DFT results

HfZrSnS6 in P312, on the lattice of HfZrSnSe6 by HSE06+D3(BJ) -> calculated smallest direct gap 1.589 eV
ordered Cu2ZnSnSe3.5S0.5 in P1, at 4.5 GPa by HSE06 -> calculated smallest direct gap 0.911 eV
magnesium sulfate (MgSO4) in I-4 by rev-vdW-DF2 -> calculated smallest direct gap 5.414 eV
rhombohedral AlBiO3 in R3c by PBEsol -> calculated smallest direct gap 2.924 eV
γ-copper(I) iodide, at 1 GPa by LDA -> calculated smallest direct gap 1.313 eV [observed: CuI (F-43m) at ambient pressure: band gap 2.95 eV]
Ga4AlBN6 in R3 by TASK -> calculated smallest direct gap 3.976 eV
carbon dioxide (CO2) in R-3m, at 1.5 GPa by rSCAN -> calculated smallest direct gap 8.237 eV
CaClHS in P6_3mc by HSE06 -> calculated smallest direct gap 5.290 eV
BSe in R-3m, +0.8% biaxial strain in the (0001) plane by HSE06+D3(BJ) -> calculated smallest direct gap 3.819 eV, energy relative to the unstrained cell 1.688 meV/atom, mean in-plane stress, positive in tension 2.309 GPa
AgAl3P2Te2 in P-4m2, on the lattice of AgAl3As2Te2 by HSE06 -> calculated smallest direct gap 1.649 eV
MgAlGaSnAs4 in I-4, at 4 GPa by r²SCAN+D3(BJ) -> calculated smallest direct gap 1.577 eV
SrSnSeO6 in P312, on the lattice of SrSnTeO6 by PBE0-1/3 -> calculated smallest direct gap 5.497 eV
AlC2F4Lu3 in Cm by TASK -> calculated smallest direct gap 2.281 eV
In2LiSbTe2 in I-4m2 by HSE06 -> calculated smallest direct gap 1.114 eV, hole mass (harmonic mean over directions) 0.250 m_e
scandium nitride (ScN) in R3m by r²SCAN -> calculated smallest direct gap 3.077 eV [observed: ScN (rock-salt, Fm-3m): smallest direct gap 2.1 eV]
Cd2HfO4 in C2/m by rSCAN -> calculated smallest direct gap 2.216 eV